Simulation summary

Crystal; Symmetry; Theory; Result; measured
monoclinic ReCdO4Cl; C2/m, #12; DFT-r2SCAN; "field gradient Vzz (Cd) 5.25 ×10²¹ V/m²; field gradient's asymmetry (Cd) 0.39; field gradient Vzz (Re) 2.26 ×10²¹ V/m²; field gradient's asymmetry (Re) 0.77; quadrupole coupling size (Re) 106 MHz; highest NQR line (Re) 29.1 MHz"; -
rhombohedral SnAuLaS; R-3m, #166; r2SCAN+rVV10; "wavelength (dip in reflectance) 700 nm; reflectance (dip in reflectance) 37 %"; -
orthorhombic VCsOF3; Pbam, #55; r2SCAN+U; "elastic constant (C11) 53.6 GPa; elastic constant (C12) 21.7 GPa; elastic constant (C13) 21.1 GPa; elastic constant (C22) 35.5 GPa; elastic constant (C23) 14.3 GPa; elastic constant (C33) 132 GPa"; -
cubic sodium bromate (NaBrO3); P213, #198; DFT-r2SCAN; energy of formation -0.6 eV per atom; formation enthalpy -334.1 kJ/mol (298.15 K, National Bureau of Standards evaluation of thermochemical measurements)
orthorhombic chromium antimonate (CrSbO4); Cmmm, #65; r2SCAN+U shifted to the HSE06 gap; "refractive index at long wavelengths 2.04; electronic permittivity 4.17; refractive index at 589 nm 2.09; birefringence at long wavelengths 0.136; birefringence at 589 nm 0.141; Abbe number 33"; -
monoclinic C5H8ClN3; C2/m, #12; r2SCAN+rVV10 shifted to the HSE06 gap; "refractive index at 589 nm (at 8° from c) 1.56; refractive index at 589 nm (nearly perpendicular to the bc plane) 1.93; refractive index at 589 nm (along b) 2.06"; -
orthorhombic Cs2TeS2; Cmc21, #36; DFT-r2SCAN; r2SCAN gap without the coupling 1.52 eV; -
monoclinic Al3PtCa3; C2/m, #12; DFT-r2SCAN; "elastic constant (C11) 77.3 GPa; elastic constant (C12) 33.3 GPa; elastic constant (C13) 33.5 GPa; elastic constant (C22) 53.9 GPa; elastic constant (C23) 44.0 GPa; elastic constant (C33) 94.2 GPa"; -
orthorhombic Sn2Co2Sc; Pmmn, #59; DFT-r2SCAN; "plasma frequency 1.92 eV; rms Fermi velocity 2.02 ×10⁵ m/s; resistivity times mean free path 31.8 ×10⁻¹⁶ Ω m²; lowest plasma frequency 1.55 eV; highest plasma frequency 2.27 eV; resistivity times mean free path along best axis 24.6 ×10⁻¹⁶ Ω m²"; -
LaCuZnFeO6; Pc; r2SCAN+U; bulk modulus 129 GPa; -
ScPuBr5; P21/m; DFT-HSE06; calculated least direct gap 0.41 eV; -
orthorhombic FeRaN3; Cmcm, #63; DFT-r2SCAN; sizes of spin moments (with spin-orbit coupling, Fe) 2.51 μB; -
orthorhombic Ga8Pd2Co3; Cmmm, #65; DFT-r2SCAN; "mean Bader charge (Co) -0.46 e; mean Bader charge (Pd) -0.83 e; mean Bader charge (Ga) 0.38 e"; -
Tl2MgVF6; Fm-3m; r2SCAN+U; "mean Bader basin volume (Tl) 24.0 Å³; mean Bader basin volume (Mg) 4.6 Å³; mean Bader basin volume (V) 10.2 Å³; mean Bader basin volume (F) 13.1 Å³"; -
monoclinic AlPO4·2H2O; P21/c, #14; DFT-r2SCAN; "hole mass (at 13° from the normal to the bc plane) 1.9 m_e; hole mass (at 13° from c) 2.6 m_e; hole mass (along b) 15 m_e"; -
hexagonal Cs2TeF6; P63mc, #186; DFT-HSE06; "calculated least direct gap 5.73 eV; calculated band gap with spin-orbit coupling 5.59 eV; calculated least direct gap with spin-orbit coupling 5.61 eV"; -